First-principles data

monoclinic ordered Ge1.5Si1.5N4 (space group Cc), B_Ge (site 1 of 3), 1 in every 6 substituted by DFT (PBEsol) -> unit-cell parameter a 7.868 Å, b lattice parameter 13.76 Å, c-axis lattice parameter 5.682 Å, doped-site bond distance d_avg, averaged over the 4 nearest neighbours 1.606 Å, ΔV_atom/V_atom -4.223 %
trigonal ordered Mg0.5Zn0.5O (space group P3m1), Ga_Zn, +3% biaxial strain in the (0001) plane, 1/9 doping by DFT (PBEsol) -> unit-cell parameter a 3.365 Å, c-axis lattice parameter 4.953 Å, doped-site bond distance d_avg, averaged over the 4 nearest neighbours 1.904 Å, ΔV_atom/V_atom 1.035 %
rhombohedral CsICl2 (cesium dichloroiodide) (space group R-3m), Se_I, 1 in every 8 substituted by DFT (PBEsol) -> unit-cell parameter a 6.193 Å, c-axis lattice parameter 12.18 Å, doped-site bond distance d_avg, averaged over the 2 nearest neighbours 2.402 Å, ΔV_atom/V_atom -1.320 %
tetragonal RhCuAl4 (space group I422), Li_Cu, 1 in every 4 substituted by DFT (PBEsol) -> unit-cell parameter a 5.995 Å, c-axis lattice parameter 4.988 Å, doped-site bond distance d_avg, averaged over the 10 nearest neighbours 2.577 Å, ΔV_atom/V_atom 0.294 %
hexagonal Hf5Si3N (space group P63/mcm) by DFT (PBE) -> unit-cell parameter a 7.823 Å, c-axis lattice parameter 5.549 Å
In2Al4PAs5 (space group P3m1) by DFT (PBEsol) -> unit-cell parameter a 3.785 Å, c-axis lattice parameter 18.66 Å
monoclinic FeAs4 (space group C2/c) by DFT (PBEsol) -> unit-cell parameter a 5.468 Å, b lattice parameter 11.05 Å, c-axis lattice parameter 11.84 Å, density ρ 6.609 g/cc, mean nearest-neighbour distance 2.321 Å, β (conventional cell) 91.94 degrees
orthorhombic CsI3 (cesium triiodide) (space group Pnma) by DFT (PBE) -> unit-cell parameter a 11.26 Å, b lattice parameter 7.238 Å, c-axis lattice parameter 10.49 Å, density ρ 3.992 g/cc, mean nearest-neighbour distance 3.194 Å, shortest interatomic contact 2.905 Å; vs observed: a = 11.09, b = 6.86, c = 9.98 Å (diffraction, on the paper's own axes), density = 4.47 g/cm³ (orthorhombic, 298 K)